- LaNi2Si in R-3m: PW91 volume 17.6 Å³ per atom [expt.: volume 17.63 Å³/atom (293 K, diffraction)]
- Na3AsSe3 in P213, (001) plane strained biaxially by +1.2%: GGA-PBEsol hole mass (harmonic mean over directions) 2.134 m_e, energy relative to the unstrained cell 0.407 meV/atom, mean in-plane stress, positive in tension 0.389 GPa
- Cs2AgAlF6 in Fm-3m: LDA (remark: doubtful) hole mass (harmonic mean over directions) 5.895 m_e
- SnSiGe2 in P-4m2: r²SCAN lattice constant a 4.108 Å, lattice constant c 5.862 Å, density 4.901 g/cm³, mean distance to the nearest neighbour 2.485 Å
- SnSSe in R3m, +1.6% uniaxial deformation along [1-100], cell otherwise fixed: SevenNet-0 (machine-learned potential) energy relative to the unstrained cell 1.028 meV/atom, uniaxial stress, positive in tension 0.769 GPa
- Sc2Se2Te, sheet, biaxial strain ε_∥ = +1.2%: PBE+SOC mean electron effective mass 0.83 electron masses
- ScGe2SbTe5 in P3m1, (0001) plane strained biaxially by +1%: rev-vdW-DF2 lattice constant a 4.258 Å, lattice constant c 16.91 Å, density 5.941 g/cm³, mean distance to the nearest neighbour 2.940 Å, shortest distance from Ge to its first shell of neighbours 2.916 Å, longest distance from Ge to its first shell of neighbours 3.115 Å
- Rb2EuIn7 in Cmcm: PBE+U largest spin moment on one atom 6.760 μB
- InGa3N4 in P-4m2, (001) plane strained biaxially by +2.4%: HSE06@PBE calculated band gap 1.97 eV [expt.: In0.25Ga0.75N (alloy, wurtzite, P63mc): band gap 2.71 eV (film, spectroscopic ellipsometry)]
- W3GeSi5 in Cm, (001) plane strained biaxially by +2.4%: PET-OMAD-S (machine-learned potential) volume 14.1 Å³ per atom
- hcp Cu, (10-10) plane strained biaxially by +0.75%: SevenNet-l3i5 (machine-learned potential) volume 11.9 Å³ per atom [expt.: unstrained Cu (Fm-3m): volume 11.81 Å³/atom (diffraction)]
- Pt3NiSi4 in Pmc21, (001) plane strained biaxially by -0.75%: GGA-PBE density of states within about 0.4 eV of the Fermi level 0.272 states/eV per atom, mean in-plane stress, positive in tension -2.076 GPa
- MoMn2Si in Fm-3m: PET-OMat-S (machine-learned potential) lowest optical phonon at the zone centre (negative if imaginary) 168.6 cm⁻¹
- GaBN2 in P-6m2: HSE calculated smallest direct gap 3.120 eV
- Ga2AlN3 in Cm: GGA-PBEsol density 5.213 g/cm³, mean distance to the nearest neighbour 1.912 Å, lattice constant a 5.459 Å, lattice constant b 9.455 Å, lattice constant c 5.458 Å, β of the conventional cell 109.5 °
- TiPtS2Te2, sheet, cell parameters taken from ZrPtS2Te2: r²SCAN (remark: doubtful) electron affinity 4.66 eV
- LiH in Fm-3m, +1.8% shear strain between [110] and [001]: GGA-PBEsol lowest optical phonon at the zone centre (negative if imaginary) 628.4 cm⁻¹, mean electronic relative permittivity 4.717, long-wavelength refractive index (mean over directions) 2.172 [expt.: unstrained LiH (Fm-3m): electronic permittivity 3.61, refractive index 1.9 (prism indices at 436-589 nm extrapolated to infinite wavelength)]
- SbFeO2F2 in C2/c: HSE calculated smallest direct gap 2.319 eV, largest spin moment on one atom 4.282 μB
- K2Na2H4SeS3 in Cm, strained +6.75% in shear between [100] and [010]: PET-OMAD-S+D3(BJ) (machine-learned potential) energy relative to the unstrained cell 6.041 meV/atom, shear stress 1.435 GPa
- Sn2SiGeO8 in Pmmm, +0.5% uniaxial strain along [100]: r²SCAN lattice constant a 3.017 Å, lattice constant b 6.387 Å, lattice constant c 6.509 Å, density 6.171 g/cm³, mean distance to the nearest neighbour 1.902 Å, shortest distance from Sn to its first shell of neighbours 1.967 Å
- In2GaAl2N5 in R3m: PET-OMAD-S+D3(BJ) (machine-learned potential) volume 12.4 Å³ per atom
- Ga2CO in P3m1, at 10 GPa: GGA-PBE lattice constant a 3.275 Å, lattice constant c 5.160 Å, density 5.801 g/cm³, mean distance to the nearest neighbour 1.953 Å, shortest distance from Ga to its first shell of neighbours 1.923 Å, longest distance from Ga to its first shell of neighbours 2.080 Å
- TiVO4 in I-4m2: GGA-PBE formation energy -2.68 eV per atom
- GeS in Fm-3m: HSE03 calculated band gap 0.27 eV [expt.: GeS (Pnma): band gap 1.65 eV]